Al1 In1 Li2 S4 (I-4), start: r²SCAN
functional: GW (G0W0 from r²SCAN)
calculated band gap: 4.82 eV

CeMgPt (P-62m)
functional: PBE
volume: 22.4 Å³ per atom
observed: volume 22.70 Å³/atom (diffraction)

Br2 O3 Si1 Sr2 (I4/m)
functional: DD-r²SCANH with spin-orbit coupling
calculated band gap: 7.29 eV

Cl2 I3 Ta1 (P-1)
functional: r²SCAN+rVV10
volume: 35.0 Å³ per atom

Cd1 Eu2 N2 (I4/mmm)
functional: r2SCAN
net moment: 0.00 μB per atom

Co1 Fe1 Se4 (P2/m)
functional: r2SCAN
net moment: 0.17 μB per atom

Ho2 S3 (R-3c)
functional: r2SCAN
volume: 24.9 Å³ per atom

Ga2 Mg1 Rh1 (Fm-3m)
functional: PBE
net moment: 0.00 μB per atom

Ba1 H6 Ru1 Zn1 (Fdd2), ISPIN = 1
functional: r2SCAN
volume: 11.4 Å³ per atom

Hg1 O3 Si1 (Pnma)
functional: HSE06
calculated band gap: 4.27 eV

Mn1 O6 Pt1 Sr2 (I4/m)
functional: PBE
net moment: 0.00 μB per atom

Hf2 N2 Se1 (P-3m1)
functional: HSE06
energy of formation: -1.77 eV per atom

LiHCO3 (Cc)
functional: DD-r²SCANH
excess of the least direct gap over the band gap by DD-r2SCANH: 0.14 eV

Ag2MnTe2 (Cc)
functional: r²SCANh
energy of formation: -0.35 eV per atom

Br2 Ca2 Se1 (P-3m1)
functional: r²SCAN+rVV10
net moment: 0.00 μB per atom

PbFCl-type YSF
functional: DD-r²SCANH with spin-orbit coupling
excess of the least direct gap over the band gap by DD-r2SCANH: 0.00 eV

Li3SCl (P63mc)
functional: r2SCAN
density: 1.65 g/cm³
energy above competing phases: 35 meV/atom
cohesive energy: 3.50 eV/atom

As1 Ge2 Ni6 (P-62m)
functional: r2SCAN
volume: 12.0 Å³ per atom

Ba1 Ru2 Si2 (P6222)
functional: r2SCAN
volume: 20.3 Å³ per atom

Bi1 Te2 Tl1 (P63/mmc)
functional: r²SCAN+rVV10
shear modulus: 17 GPa
Young's modulus: 45 GPa

K4CaSb2 (P-4m2)
functional: PBE
energy of formation: -0.41 eV per atom

Fe2 Mn5 S8 (P-42m)
functional: r2SCAN
magnetisation with spins free to turn: 0.48 T
lead of the lowest order, collinear or not, over parallel spins: 311 meV per magnetic atom

Br2 Te1 Th2 (R-3m)
functional: r²SCAN+rVV10
density: 8.26 g/cm³
cohesive energy: 5.10 eV/atom

Li2TiSiO5 (P4/nmm)
functional: r²SCAN+D4, harmonic
lowest optical phonon at Γ (negative if imaginary) by r2SCAN: -23 cm⁻¹
highest phonon at Γ without the LO shift by r2SCAN: 1013 cm⁻¹
lowest phonon among the waves that double the cell (negative if imaginary) by r2SCAN: -92 cm⁻¹
most imaginary phonon (negative, or 0 if there is none) by r2SCAN: -92 cm⁻¹
top of the phonon spectrum by r2SCAN: 1059 cm⁻¹